DFT results

Task: estimate the revPBE result for RuCoAl<sub>2</sub> [P2<sub>1</sub>].
Answer: theoretical E<sub>gap</sub> 0.00 eV

Task: estimate the PBE+D3(BJ) result for BiIn2SbTe6 [R3m].
Answer: cell volume per atom 31.4 Å3/atom

Task: estimate the GFN1-xTB (tight binding) result for Al<sub>3</sub>P<sub>2</sub>As [Imm2] (under uniaxial strain of -1% in the [001] direction).
Answer: total energy per atom referenced to zero strain 0.408 meV per atom and uniaxial stress (tension positive) -0.611 GPa

Q: What does PBE give for Ba<sub>2</sub>ScTaO<sub>6</sub> [P4/mmm]?
A: The hole effective mass (harmonic mean over directions) is 1.619 m_e.

Q: What does PET-OMAD-S (machine-learned potential) give for ordered Ge<sub>0.75</sub>Si<sub>0.25</sub> [P3m1]?
A: The cell volume per atom is 22.0 Å3/atom.

Task: estimate the PBE+D3(BJ) result for Al<sub>3</sub>B<sub>3</sub>N<sub>4</sub>As<sub>2</sub> [P3m1].
Answer: mean NN distance 1.857 angstrom, unit cell dimension a 2.909 angstrom and average distance from the As site to its 3 nearest neighbors 2.345 angstrom

Task: estimate the r2SCAN result for TlBiS<sub>2</sub> (thallium bismuth disulfide) [R-3m] (under an applied pressure of 2 GPa).
Answer: unit cell dimension a 4.073 angstrom, lattice constant c 21.91 angstrom, D<sub>calc</sub> 7.557 g/cm³, mean NN distance 2.905 angstrom, distance from sulfur to the closest atom in its first coordination shell 2.826 angstrom and largest S–ligand distance in the first coordination shell 3.143 angstrom
In the lab, TlBiS2 (R-3m) at ambient pressure shows a = 4.104, c = 21.93 Å (X-ray diffraction).

Task: estimate the PBEsol result for LiHfZr<sub>2</sub> [Pmm2].
Answer: largest Li–ligand distance in the first coordination shell 3.213 angstrom

Q: What does LDA give for ordered Zr<sub>0.5</sub>Ti<sub>0.5</sub>O<sub>2</sub> [I4<sub>1</sub>/a] (remark: doubtful)?
A: The hole effective mass (harmonic mean over directions) is 1.610 m_e.

Task: estimate the rVV10 result for Zr<sub>2</sub>Si<sub>4</sub>C<sub>5</sub> [R-3m].
Answer: enthalpy of formation -0.17 eV/atom

Q: What does PBE give for PbFCl-type LaOI [P4/nmm]?
A: The CBM effective mass is 1.01 m_e.

Task: estimate the PET-OMAD-S (machine-learned potential) result for PdAgCuIn [P3m1].
Answer: enthalpy of formation 0.00 eV/atom